DFT results

According to AM05, Cd2SSe in R3m, rhombohedral has a volume of 27.1 Å3/atom.

According to rigid-ion Morse (force field), α-quartz GeO2 in P3121 has a volume of 16.6 Å3/atom. In the lab, it shows a volume of 13.53 Å³/atom (diffraction).

At the LDA level, zircon-type YAsO4 in I41/amd shows a volume of 12.6 Å3/atom. Experimentally, it has a volume of 12.40 Å³/atom (diffraction).

At the PBE+D3(BJ) level, MgCdGa4O8 in F-43m, cubic shows a volume of 11.3 Å3/atom.

At the PET-OMAD-S (machine-learned potential) level, TiCuAl4 in P4/nmm shows a volume of 17.7 Å3/atom.

At the PBE level, PdPt3Ge2Si2 in Pm shows a volume of 16.2 Å3/atom.

At the PBEsol level, zinc-blende SiGe in F-43m, cubic shows a volume of 21.5 Å3/atom.

According to PBEsol, ZrSnGeSiO8 in I-4, tetragonal has a volume of 10.1 Å3/atom.

According to SevenNet-0 (machine-learned potential), Y2PS in P4/mmm, tetragonal has a volume of 22.0 Å3/atom.

At the PET-MAD-S 1.6 (machine-learned potential) level, monoclinic ZrO2 in P2_1/c, monoclinic shows a volume of 11.8 Å3/atom. When it is measured, the volume is 11.88 Å³/atom (diffraction).

According to PBE, LuScTaNbO8 in P2, monoclinic has a volume of 12.3 Å3/atom.

According to SevenNet-l3i5 (machine-learned potential), MgAl2 in P-3m1, trigonal has a volume of 18.6 Å3/atom.

According to PBEsol, TiNbSi4 in Amm2, orthorhombic has a volume of 14.3 Å3/atom.

According to PBEsol, FeB-type YPt has a volume of 21.4 Å3/atom.

According to r2SCAN+D3(BJ), TiPtSe3Te in Pm, monoclinic has a volume of 22.7 Å3/atom.

According to SevenNet-l3i5 (machine-learned potential), Ag2CuAl2 in Immm has a volume of 15.9 Å3/atom.

At the PBE level, BaPt5 in P6/mmm shows a volume of 19.7 Å3/atom.

According to MACE-MPA-0 (machine-learned potential), Al5AsP2Sb2 in P1 has a volume of 24.4 Å3/atom.

According to PBEsol, Ga2NP in P3m1, trigonal has a volume of 15.5 Å3/atom.

According to bond-order (force field), ZnCdTe2 in Pmc2_1, orthorhombic has a volume of 30.6 Å3/atom.

According to EAM (force field), CuAu2 in C2/c, monoclinic has a volume of 14.8 Å3/atom.

At the GFN1-xTB (tight binding) level, SnSi2 in P-1, triclinic shows a volume of 24.9 Å3/atom.

At the GFN1-xTB (tight binding) level, AlInGa4N6 in Cm, monoclinic shows a volume of 13.5 Å3/atom.

At the SevenNet-0 (machine-learned potential) level, Li2TaNbO6 in R3 shows a volume of 11.0 Å3/atom.

At the PBEsol level, HfZrS4 in P2_1/m, monoclinic shows a volume of 19.5 Å3/atom.

According to PBEsol, Ni2GeSi in Pmc2_1, orthorhombic has a volume of 12.5 Å3/atom.

According to SevenNet-0 (machine-learned potential), ZrTiO4 in P2_1/m, monoclinic has a volume of 19.4 Å3/atom.

At the PET-OMAD-S (machine-learned potential) level, SnPbSe2 in P4/mmm, tetragonal shows a volume of 27.4 Å3/atom.

According to MACE-MPA-0 (machine-learned potential), LuNbO4 in I4_1/amd, tetragonal has a volume of 14.4 Å3/atom.

According to PET-OMAD-S (machine-learned potential), h-MgO in P6_3/mmc, hexagonal has a volume of 11.1 Å3/atom. Measurements on MgO (Fm-3m) find a volume of 9.33 Å³/atom (298 K, diffraction).

According to MACE-MPA-0+D3(BJ) (machine-learned potential), Te in C2, monoclinic (remark: doubtful: it relaxed to a cell whose proportions differ from the given one's by over 8%) has a volume of 30.8 Å3/atom. In experiments on Te (P3121), the volume is 33.94 Å³/atom (diffraction).

At the PBE+D3(BJ) level, NbSeTe in P6_3mc, hexagonal shows a volume of 23.3 Å3/atom.